Ge6Si3C (R3m) | PET-MAD-S 1.6 (machine-learned potential) | atomic volume 19.8 Å³/atom
InGaF6 (R-3) | HSE06 hybrid DFT (remark: doubtful) | hole effective mass (harmonic mean over directions) 3.984 m0
cubic perovskite SrFeO3 (Pm-3m), spins parallel | HSE06 hybrid DFT | net magnetization 0.80 μ_B/atom; vs lab value: SrFeO3 (Pm-3m): saturation moment per atom = 0.7 μB (in a saturating field, 4 K, pulsed-field magnetization along [111])
Mg5B3O9F (Cm, No. 8) | r2SCAN meta-GGA | hole effective mass (harmonic mean over directions) 3.835 m0
TaCoSi (Pnma, No. 62) | DFT (PBEsol) | ΔEf -0.79 eV/atom
PtZn7 (Fm-3m, No. 225) | RPA@r2SCAN | ΔEf -0.18 eV/atom
GeC2As4 (Pn-3m, No. 224) | r2SCAN meta-GGA | ΔEf 1.63 eV/atom
NbMnFeGa (P-43m, No. 215), cell parameters taken from VMnFeGa | HISS (remark: doubtful: the cells may be in different spin or electronic states, so their differences needn't come from the stated change) | net magnetization 0.49 μ_B/atom
ordered Ga0.25Al0.75N (C2/m, No. 12) | DFT (PBEsol) | electron effective mass 0.38 m0
Hf5C4O (R-3m, No. 166), [11-20] axis strained uniaxially by -1% | SOGGA | calculated electronic band gap 0.00 eV
Si3Ge5O16 (P1) | SevenNet-0 (machine-learned potential) | atomic volume 13.1 Å³/atom
Ti3C2N (Immm, No. 71), at 6 GPa | PET-OMat-S (machine-learned potential) | atomic volume 9.8 Å³/atom
CrCu5 (C2/m, No. 12) | SevenNet-0 (machine-learned potential) | atomic volume 12.0 Å³/atom
HT-TiPtGe (Pnma), +4.5% shear strain between [001] and [100] | DFT (PBEsol) (remark: doubtful: the average over energy may be far from the value at the Fermi level itself, and can even change the other way) | electronic density of states near the Fermi level (within about 0.4 eV) 0.469 states/eV per atom
ordered Cd0.25Mg0.75S (Pmm2, No. 25) | DFT (PBEsol) | median energy of optical transitions 6.433 eV
Li6Cu2In (Immm) | r2SCAN meta-GGA | atomic volume 15.5 Å³/atom